Computed values

Calculations on zirconium oxide (Pca2_1) (uniaxially strained by -1.2% along [100]) with PBEsol yield a volume of 11 Å³ per atom. As measured, unstrained ZrO2 (Pca21) has a volume of 11.28 Å³/atom (diffraction).

With SevenNet-l3i5 (machine-learned potential), we obtain for ordered In1.5Al0.5O3 (R3) (uniaxially strained by -0.8% along [0001]) a volume of 12 Å³ per atom.

With PBEsol, we obtain for ordered Zr0.5Ti0.5O2 (Pmn2_1) (-1.6% (010) biaxial strain) a longest distance from Ti to its first shell of neighbours of 1.976 Å and a strain normal to the (010) plane of 1.274 %.

Calculations on the indium gallium oxide InGaO3 (R-3) (+1.2% (0001) biaxial strain) with PBEsol yield a calculated band gap of 1.5 eV. Experiment gives unstrained InGaO3 (β-Ga2O3 type, C2/m) a band gap of 3.3 eV (approximate).

Calculations on ZrSiC2 (P6_3mc) (-0.75% (0001) biaxial strain) with PET-OMAD-S (machine-learned potential) yield a volume of 13 Å³ per atom.

Calculations on ordered Ta0.5Nb0.5C (P-3m1) with SevenNet-0 (machine-learned potential) yield an elastic constant C44 of 136.3 GPa.

Calculations on an atomically thin sheet of ordered Sn0.5Ge0.5Se with LDA yield an ionization energy of 4.8 eV.

With MACE-MPA-0+D3(BJ) (machine-learned potential), we obtain for ZnSe (I-4m2) (on the lattice of MnSe) (remark: doubtful) a shear modulus (Hill average) of 24.42 GPa, a Young's modulus (Hill average) of 60.08 GPa, an elastic constant C11 of 56.76 GPa, an elastic constant C12 of 27.31 GPa, an elastic constant C44 of 34.28 GPa and a Poisson's ratio (Hill average) of 0.230. Measurements on unstrained ZnSe (F-43m) find a shear modulus of 29 GPa (polycrystal, 298 K), a Young's modulus of 70.3 GPa and a Poisson's ratio of 0.28 (polycrystal, CVD).

With PBE, we obtain for Sr2ScS3F (I4mm) (P = 3 GPa) a volume of 23 Å³ per atom.

Calculations on manganese monoselenide (Cmc2_1) with HSE06 yield a calculated band gap of 3.4 eV. Experiment gives MnSe (NaCl type, Fm-3m) a band gap of 2.5 eV.

With r2SCAN, we obtain for the barium lead hafnium oxide BaPbHf2O6 (P4/mmm) (shear strain of +3.6% between the [100] and [001] directions) a mean distance to the nearest neighbour of 2.227 Å, a shortest distance from O to its first shell of neighbours of 2.049 Å and a longest distance from O to its first shell of neighbours of 2.091 Å.

With LDA, we obtain for ordered TiS1.5Te0.5 (P3m1) (constrained to the Mo2S3Te lattice) (remark: doubtful) a density of states within about 0.4 eV of the Fermi level of 0.629 states/eV per atom.